{"compound": "tetragonal Ge₂TaZr", "space_group": "P4/mmm", "method": "PW91", "volume [Å³ per atom]": 19.2}
{"compound": "tetragonal HfNiRuSi₂", "space_group": "I4̄m2", "method": "PET-OMat-S (machine-learned potential)", "remark": "without LO-TO splitting", "highest Γ-point phonon frequency [cm^-1]": 515}
{"compound": "tetragonal GeHf₂", "space_group": "I4/mcm", "method": "DFT-PBEsol", "remark": "without LO-TO splitting", "highest Γ-point phonon frequency [cm^-1]": 260}
{"compound": "hexagonal Ag₂CuIn", "space_group": "P6̄m2", "method": "r2SCAN+D3(BJ)", "density of states within about 0.2 eV of the Fermi energy [states/eV per atom]": 0.246, "⟨vF⟩ [10⁵ m/s]": 11.15}
{"compound": "delta-AuSn", "space_group": "P63/mmc", "system": "+0.8% biaxial strain in the (11-20) plane", "method": "DFT-PBEsol", "strain component in the direction normal to (112̄0) [%]": -1.045}
{"compound": "beta-silicon carbide", "system": "(110)-plane biaxial strain: +1%", "method": "DFT-PBEsol", "B0 [GPa]": 208, "expt.": "unstrained SiC (β (3C), F-43m): bulk modulus = 225 GPa (298 K, from elastic constants)"}
{"compound": "trigonal Al₂GaN₃", "space_group": "P3m1", "system": "(0001)-plane biaxial strain: -1%", "method": "DFT-PBEsol", "volume [Å³ per atom]": 10.6}
{"compound": "tetragonal InN₂Sc", "space_group": "P4̄m2", "system": "+1.2% uniaxial strain parallel to [001]", "method": "r2SCANh", "computed electronic band gap [eV]": 2.30}
{"compound": "Hf2TiC3", "space_group": "P-3m1", "method": "DFT-PBEsol", "volumetric mass density [g/cm^3]": 10.64, "mean NN distance [Å]": 2.243, "cell parameter a [Å]": 3.194, "length of lattice vector c [Å]": 7.788, "avg. NN distance at the Hf site (6 neighbors) [Å]": 2.280}
{"compound": "Ag (silver)", "method": "DFT-PBEsol", "density of states within about 0.4 eV of the Fermi energy [states/eV per atom]": 0.262, "Drude plasma energy ħω_p averaged over directions [eV]": 9.213, "direction-averaged ρλ [10⁻¹⁶ Ω m²]": 8.325, "expt.": "plasma energy = 9 eV"}
{"compound": "3R-copper indium oxide", "method": "DFT-PBEsol", "computed lowest direct band-gap energy E_dir [eV]": 0.774}
{"compound": "tetragonal BaCu₂Se₂", "space_group": "I4/mmm", "method": "DFT-PBEsol", "lowest optical phonon frequency at Γ (imaginary shown as negative) [cm^-1]": 50.50}
{"compound": "GaAlAs2", "space_group": "P3m1", "method": "DFT-PBEsol", "cell parameter a [Å]": 4.011, "length of lattice vector c [Å]": 6.600, "volumetric mass density [g/cm^3]": 4.452, "mean NN distance [Å]": 2.460, "shortest Ga nearest-neighbour distance [Å]": 2.464, "maximum first-shell bond length around gallium [Å]": 2.471}
{"compound": "hexagonal NbP₂Ta", "space_group": "P6̄m2", "method": "DFT-PBEsol", "c13 [GPa]": 162.6, "c33 [GPa]": 433.3, "c44 [GPa]": 207.5, "Drude plasma energy ħω_p averaged over directions [eV]": 2.158, "in-plane Drude plasma frequency [eV]": 1.897, "intraband plasma energy for polarisation parallel to the c axis [eV]": 2.603}
{"compound": "RhAg", "space_group": "P3m1", "method": "DFT-PBEsol", "300 K lattice-scattering resistivity in the basal plane [μΩ cm]": 11.36, "phonon-limited electrical resistivity ρc at 300 K [μΩ cm]": 17.14, "dimensionless electron–phonon coupling λel-ph": 0.291, "average distance an electron travels between collisions at 300 K [nm]": 7.624}
{"compound": "inverse perovskite InLa₃N", "method": "DFT-r2SCAN", "volume [Å³ per atom]": 27.1, "expt.": "volume = 26.96 Å³/atom (diffraction)"}
{"compound": "K", "space_group": "Im-3m", "method": "DFT-r2SCAN", "dimensionless electron–phonon coupling λel-ph": 0.099, "average distance an electron travels between collisions at 300 K [nm]": 67.90, "expt.": "electron–phonon coupling constant = 0.11 (point-contact (transport-like) lambda, free-electron model, point-contact spectroscopy)"}
{"compound": "trigonal CaSb₂Zn₂", "space_group": "P3̄m1", "system": "+2% biaxial strain in (0001), no Poisson relaxation", "method": "r2SCAN+SOC", "remark": "doubtful", "density of states within about 0.2 eV of the Fermi energy [states/eV per atom]": 0.028}
{"compound": "fluorite-type PtAl2", "space_group": "Fm-3m", "method": "DFT-r2SCAN", "volume [Å³ per atom]": 17.2, "expt.": "volume = 17.20 Å³/atom (diffraction)"}
{"compound": "bcc vanadium", "system": "(001)-plane biaxial strain: +0.5%", "method": "DFT-r2SCAN", "volume [Å³ per atom]": 13.3, "expt.": "unstrained V (Im-3m): volume = 13.86 Å³/atom (diffraction)"}
{"compound": "rhombohedral germanium telluride", "system": "at a pressure of 1 GPa", "method": "DFT-PBEsol", "B0 [GPa]": 50, "expt.": "GeTe (R3m) at ambient pressure: bulk modulus = 49.9 GPa"}
{"compound": "rhombohedral antimony", "system": "at a pressure of 2 GPa", "method": "PBEsol+SOC", "remark": "doubtful", "density of states within about 0.2 eV of the Fermi energy [states/eV per atom]": 0.106}
{"compound": "hcp magnesium", "system": "at a pressure of 0.5 GPa", "method": "LAK", "volume [Å³ per atom]": 22.0, "expt.": "Mg (P63/mmc) at ambient pressure: volume = 23.24 Å³/atom (diffraction)"}
{"compound": "ZrTaC2", "space_group": "P4/mmm", "method": "DFT-PBEsol", "300 K lattice-scattering resistivity in the basal plane [μΩ cm]": 18.24, "phonon-limited electrical resistivity ρc at 300 K [μΩ cm]": 13.99, "dimensionless electron–phonon coupling λel-ph": 0.578, "average distance an electron travels between collisions at 300 K [nm]": 6.443}